First-principles data

| formula | symmetry | system | experiment | theory | remark | result |
|---|---|---|---|---|---|---|
| W2RuNi | Pmm2 | -1% uniaxial strain along [001] | - | r²SCAN | - | computed band gap 0.00 eV |
| ordered InAs₀.₂Sb₀.₈ | R3m, no. 160 | - | - | GGA-PBEsol | - | volume per atom 33.3 A^3/atom |
| BaTa2O6 | P4/mmm | - | - | HSE | - | volume per atom 14.0 A^3/atom |
| In₂GaAs₂Sb | P3̄m1, no. 164 | - | - | r²SCAN | - | volume per atom 23.3 A^3/atom |
| MgHg4SeTe4 | Imm2 | - | - | r²SCAN | - | unit cell dimension a 4.585 Å; b-axis lattice constant 4.595 Å; lattice parameter c 31.98 Å; D_calc 6.980 g/cm^3; average distance from each atom to its closest neighbor 2.774 Å; shortest Hg–neighbor distance in the first coordination shell 2.735 Å |
| CoNi₂Al | R3̄m, no. 166 | on the lattice of CoNi2Cu | - | HSE | - | N(E) within ~0.2 eV of EF 0.527 states/eV per atom; electron spin polarization in an energy window around EF -54.54 %; largest on-site spin moment 2.201 Bohr magnetons |
| LiScCu4 | F-43m | - | - | r²SCAN | - | ΔHf -0.17 eV per atom |
| TaWTi₂S₈ | P3m1, no. 156 | - | - | r2SCAN+D3(BJ) | - | N(E) within ~0.4 eV of EF 0.354 states/eV per atom |
| TiNbCoSi2 | I-4m2 | at 7.5 GPa | - | DFT-LDA | - | net magnetization 0.27 μB per atom |
| HfS₃ | P2₁/m, no. 11 | -4.5% uniaxial strain along [010], other dimensions held | unstrained HfS3 (monoclinic P2_1/m, P21/m): band gap = 2.45 eV (single crystal, UV-VIS absorption) | HSE06+D3(BJ) | - | computed band gap 1.39 eV |
| CoNi₂AgAl₄ | P4/mmm, no. 123 | - | - | r²SCAN | - | ΔHf -0.41 eV per atom |
| GaBP2 | P-4m2 | - | - | PET-OMAD-S (machine-learned potential) | - | G_Hill 70.87 GPa; VRH Young's modulus 176.3 GPa; elastic tensor component C11 218.3 GPa; elastic tensor component C12 46.18 GPa; elastic tensor component C13 74.80 GPa; elastic tensor component C33 205.5 GPa |
| LaInSe₂ | P2₁, no. 4 | - | - | HSE | - | volume per atom 28.0 A^3/atom |
| IrGaAl2 | Cmcm | - | - | GGA-PBEsol | - | ΔHf -0.52 eV per atom |
| NaIBr6 | R-3 | - | - | PBEsol+SOC | - | ΔHf -0.52 eV per atom |
| Rb2PdOSe | Imm2 | - | - | r²SCAN | doubtful: differences from other cells or methods may come from unequal k-meshes, smearings or other settings | average high-frequency dielectric constant 4.959 |
| W2VC3 | Cm | - | - | PET-OMat-S (machine-learned potential) | - | G_Hill 231.1 GPa; VRH Young's modulus 567.5 GPa; Hill-averaged Poisson ratio 0.228; polycrystalline longitudinal sound velocity 7.267 km s⁻¹; S-wave velocity of the polycrystalline material 4.315 km s⁻¹; ΘD (elastic) 657.3 K |
| K2SnMg2Te4 | C2/m | - | - | MS1 | - | volume per atom 35.4 A^3/atom |
| Cu3Ni | R-3m | - | - | DFT-LDA | - | N(E) within ~0.2 eV of EF 0.502 states/eV per atom; ⟨vF⟩ 5.555 10⁵ m/s |
| Hg2Cd4SeTe5 | P3m1 | - | - | DFT-LDA | - | volume per atom 31.9 A^3/atom |
| WGa | Cmcm, no. 63 | - | - | HSE | - | ΔHf 0.29 eV per atom |
| LuAu₂GaS₄ | I4̄, no. 82 | - | - | r²SCAN | - | D_calc 6.916 g/cm^3; average distance from each atom to its closest neighbor 2.376 Å; unit cell dimension a 5.625 Å; lattice parameter c 11.64 Å; mean bond length between the Au site and its 4 nearest neighbours 2.517 Å |
| SrMgZn₂F₈ | Cmmm, no. 65 | - | - | HSE06+BSE | - | EB of the lowest-lying direct exciton 1.983 eV; real part of the complex refractive index at 589 nm with excitonic effects 1.533 |
| Al₃P₂As | Imm2, no. 44 | at 1 GPa | - | GGA-PBEsol | - | lowest optical phonon frequency at Γ (imaginary shown as negative) 104.1 cm-1; average lattice thermal conductivity at 300 K 41.16 W/m·K; isotopically pure lattice thermal conductivity κ_pure at 300 K, averaged over x, y and z 41.16 W/m·K |
| rhombohedral Bi | R3̄m, no. 166 | +1.6% biaxial strain in the (11-20) plane | unstrained Bi (A7, R-3m): highest zone-centre phonon = 2.9 THz (A1g mode, pump-probe coherent phonon) | PET-OMat-S (machine-learned potential) | without LO-TO splitting | ω_max(Γ) 89 cm-1 |
| Hf₂Ir | I4/mmm, no. 139 | - | - | HSE | - | lowest optical phonon frequency at Γ (imaginary shown as negative) 115.2 cm-1 |
| BaCaMg | P4/nmm, no. 129 | - | - | HSE | - | N(E) within ~0.2 eV of EF 0.898 states/eV per atom; G_Hill 6.79 GPa; VRH Young's modulus 17.69 GPa; elastic tensor component C11 17.15 GPa; elastic tensor component C12 13.42 GPa; elastic tensor component C13 13.21 GPa |
| NbNi₂Si₃ | P4̄m2, no. 115 | - | - | SevenNet-l3i5 (machine-learned potential) | - | ΔHf -0.40 eV per atom |
| CsKH2I4 | I422 | - | - | r²SCAN | - | volume per atom 39.5 A^3/atom |
| Cu2ZnSiSeSTe2 | Cm | - | - | M11 | - | computed band gap 5.44 eV |
| Li₆AsO₅I | F4̄3m, no. 216 | - | - | SevenNet-l3i5 (machine-learned potential) | - | G_Hill 31.02 GPa; VRH Young's modulus 78.02 GPa; elastic tensor component C11 90.10 GPa; elastic tensor component C12 35.39 GPa; elastic tensor component C44 33.74 GPa; Hill-averaged Poisson ratio 0.258 |
| Sc3WRu4 | P4/mmm | - | - | r²SCAN | - | computed band gap 0.00 eV |